Calculated properties

NbSeS [R3m], superlattice period 1 + 1 / r2SCAN+D3(BJ) / single-crystal elastic constant C33: 54.55 GPa / single-crystal elastic constant C44: 12.34 GPa / Poisson's ratio (Voigt–Reuss–Hill average): 0.254
AlB2-type hafnium diboride / optB88-vdW / single-crystal elastic constant C33: 444.2 GPa / single-crystal elastic constant C44: 254.8 GPa / Poisson's ratio (Voigt–Reuss–Hill average): 0.143 / longitudinal sound velocity v_l (polycrystalline): 7.148 km/s / v_t (polycrystal): 4.615 km/s / Θ_D (elastic): 700.8 K; vs experiment: Poisson's ratio = 0.12 (polycrystal), Debye temperature = 550 K